Calculated properties

alpha-SnO (P4/nmm), -1.5% biaxial strain in the (001) plane; PBE+D3(BJ); mean atomic volume: 17.1 Å3/atom [lab value: unstrained SnO (P4/nmm): volume = 17.48 Å³/atom (diffraction)]
Al3In2N7Sc2 (Cm), under biaxial strain of -2.25% in the (001) plane, other dimensions fixed; PBEsol; mean NN distance: 2.031 Å; shortest In–X distance (X in the first shell): 2.167 Å; first-shell In bond distance (max.): 2.320 Å
tantalum disulphide (TaS2), two-dimensional (2D) nanosheet; PET-OMat-S (machine-learned potential) (remark: without LO-TO splitting); ω_max(Γ): 365 cm^-1
MoO9Re2 (P4/mmm), (100) in-plane biaxial strain of +2%; PBEsol; calculated VBM–CBM gap: 0.00 eV
In2GaP2Sb (I4mm); PET-OMat-S (machine-learned potential); heat of formation: 0.13 eV/atom
cubic perovskite potassium lead tribromide; PBEsol; harmonic average of the effective mass of holes over crystal directions: 0.126 m0; G_Hill: 7.70 GPa; Hill-averaged Young's modulus: 20.65 GPa; elastic stiffness coefficient c11: 52.76 GPa; elastic stiffness coefficient c12: 5.94 GPa
KNbO3 (Pm-3m), on the lattice of RbNbO3; r2SCAN; calculated VBM–CBM gap: 1.83 eV
O8Ru3W (C2/m); PBEsol; a: 9.481 Å; length of lattice vector b: 5.643 Å; length of lattice vector c: 4.738 Å; crystallographic density Dx: 8.059 g/cc; mean NN distance: 1.942 Å; conventional unit cell angle β: 90.44 degrees
S3SeSn2 (Pm), (100) in-plane biaxial strain of +1%; PBE+D3(BJ); first-shell Se bond distance (max.): 2.702 Å; strain perpendicular to the (100) plane: -0.998 %
Ag5CuSn2 (Pmm2), uniaxial strain ∥ [100]: +3%, transverse dimensions constant; SevenNet-l3i5 (machine-learned potential); E(ε) − E(0): 5.203 meV atom⁻¹; uniaxial normal stress (compression negative): 2.793 GPa
BaAlGa (P-6m2); r2SCAN; θD from elastic constants: 271.8 K
Ge2IrNi (Pmn21), (001) in-plane biaxial strain of +1%; PBEsol (remark: doubtful); density of states within about 0.2 eV of the Fermi energy: 0.197 states/eV per atom
cuprite red copper oxide; HSE06; calculated lowest direct band-gap energy E_dir: 2.099 eV [lab value: band gap = 2.2 eV (0 K)]
NbWCo6 (P-6m2); PBEsol; bulk modulus: 290 GPa
Li2NbO6Ta (R-3), (0001) in-plane biaxial strain of +3.6%; LDA; E(ε) − E(0): 20.27 meV atom⁻¹; mean in-plane stress σ∥ (positive = tensile): 8.470 GPa
MgSe2Zn (P3m1), P3m1-ordered, unlike-pair fraction 38%; LDA (remark: doubtful: it includes the strain energy of another functional's geometry); configurational energy relative to the ordered P3m1 structure containing 25% unlike pairs: 2.563 meV atom⁻¹
F5Mo2 (C2/c); r2SCAN (remark: not the ground state; doubtful); harmonic average of the effective mass of holes over crystal directions: 1.896 m0
Ru2Sn2Th (I4/mmm), constrained to the ThRu2Ge2 lattice; MS2; calculated VBM–CBM gap: 0.00 eV
Mg5O6Zn (Cmmm), (001) in-plane biaxial strain of +0.5%; PBEsol; lowest optical-branch frequency at the BZ center (negative for an imaginary mode): 167.3 cm^-1; ε∞ (isotropic average): 3.514; isotropically averaged refractive index n(λ → ∞): 1.875
Cu2O4Zn (I41/amd); MACE-MPA-0+D3(BJ) (machine-learned potential); mean atomic volume: 11.3 Å3/atom
GeO6Ti2 (C222), uniaxially strained by -1.2% along [100]; HSEsol; calculated lowest direct band-gap energy E_dir: 5.415 eV
P-aurous bromide, uniaxially strained by +1% along [100]; PBE+D3(BJ); E(ε) − E(0): 0.098 meV atom⁻¹; uniaxial normal stress (compression negative): 0.128 GPa
lanthanum orthotantalate (LaTaO4) (P-4m2); PBE; crystallographic density Dx: 8.302 g/cc; mean NN distance: 2.165 Å; a: 3.639 Å; length of lattice vector c: 5.797 Å; mean distance d_avg of the 4 nearest atoms from the La site: 2.295 Å
Bi2Sb2Se3Te3 (Cm), at 1.5 GPa; HSE06@PBE; calculated VBM–CBM gap: 0.40 eV
ZnSiN2 (Pna21), on the lattice of ZnGeN2; PBE0@PBE; calculated VBM–CBM gap: 4.75 eV
GeO8PbSi2 (C2/m); GW (G0W0@PBE); calculated lowest direct band-gap energy E_dir: 2.700 eV
MoSeTe, two-dimensional (2D) nanosheet; PBEsol (remark: without LO-TO splitting); ω_max(Γ): 327 cm^-1
Cl2CsRb (P-3m1), (0001) in-plane biaxial strain of +1%; PBEsol; mean atomic volume: 38.4 Å3/atom
Al4W (Cm), uniaxial strain ∥ [001]: +1%, transverse dimensions constant; r2SCAN (remark: doubtful); density of states within about 0.4 eV of the Fermi energy: 0.258 states/eV per atom
platinum monosilicide (PtSi) (P63mc); PBEsol; density of states within about 0.2 eV of the Fermi energy: 0.311 states/eV per atom; mean magnitude of the group velocity on the Fermi surface: 9.607 10⁵ m/s
CoCu (P-6m2); LDA; net magnetic moment μ: 0.71 μB per atom
MoO6Re (Cmmm); PET-MAD-S 1.6 (machine-learned potential); bulk modulus: 177 GPa